Hf₄ZrSe₁₀ [P3̄m1], biaxially strained by +2.4% in the (0001) plane; PBE+D3(BJ) (remark: doubtful: the gap is so narrow that the bands may be inverted); hole conductivity effective mass (directional harmonic mean): 0.411 m₀
R8 elemental silicon [R3̄], biaxially strained by +1% in the (0001) plane; spline MEAM (force field) (remark: doubtful: this method may have relaxed the cell to another structure than the given one); average volume per atom: 17 Å3/atom; vs measured: unstrained Si (Fd-3m): volume = 20.02 Å³/atom (300 K, diffraction)
SnSi₅C₆ [Cm], biaxially strained by -3.6% in the (001) plane; GFN1-xTB (tight binding) (remark: doubtful); m_e*: 0.65 m₀
NaNi₂O₃ [C2/m]; PBE+U; formation energy from the elements: -1.3 eV atom⁻¹
MgZn2O3 [Cm], +2.4% biaxial strain in the (100) plane; DFT (PBEsol); theoretical energy band gap: 1.3 eV; vs measured: MgZn2O3 (alloy, P63mc): band gap = 3.99 eV (film, optical transmission)
PtRu₂Ni [P6̄m2]; PET-OMat-S (machine-learned potential); average volume per atom: 14 Å3/atom
Pb₂SiGe₃ [Cm], +3.6% uniaxial deformation along [001]; PET-OMat-S (machine-learned potential); average volume per atom: 30 Å3/atom
HfTi₃Si₂Ge₂ [Pm], +2% uniaxial deformation along [100]; DFT (PBEsol); distance from titanium to the furthest atom in its first coordination sphere: 2.944 Å; mean ε_trans: -0.467 %
LuRh₂InBi [I4mm]; r2SCAN meta-GGA (remark: doubtful: it includes the strain energy of another functional's geometry); formation energy from the elements: -0.4 eV atom⁻¹
3R-tantalum(IV) sulfide, input structure: variant 1 in space group R3m; optB88-vdW (remark: doubtful: it includes the strain energy of another functional's geometry); energy relative to the 2H phase: 0.30 meV per atom
Pt₃Ag [Cmmm], -1.5% uniaxial deformation along [001]; DFT (PBEsol); average DOS within approximately ±0.2 eV of the Fermi level: 0.866 states/eV per atom; elastic strain energy: 3.348 meV per atom; uniaxial stress (tension positive): -4.877 GPa
Sc2GaAlN4 [Imm2]; DFT (PBEsol); average volume per atom: 10 Å3/atom
TeMoO₆ [P4/mmm]; DFT (PBE); density ρ: 4.748 g cm⁻³; avg. NN distance r_NN: 1.902 Å; unit cell dimension a: 5.406 Å; lattice parameter c: 3.824 Å; ⟨d_NN⟩ (Te site, 6-fold coordination): 1.921 Å
In₂NiAg [F4̄3m]; r2SCAN meta-GGA; wavenumber of the lowest-lying optical phonon at the Brillouin zone centre (negative if imaginary): 56.08 cm^-1
rutile (titania), biaxially strained by -1.2% in the (001) plane; HSE03; theoretical smallest valence-to-conduction band gap at the same k-point: 3.116 eV; vs measured: unstrained TiO2 (rutile, P42/mnm): smallest direct gap = 3.2 eV
Pb₂ZrNbO₆ [P4mm]; DFT (PBEsol); average DOS within approximately ±0.2 eV of the Fermi level: 0.284 states/eV per atom; relative energy E_rel (reference: P4/mmm structure): -9.29 meV per atom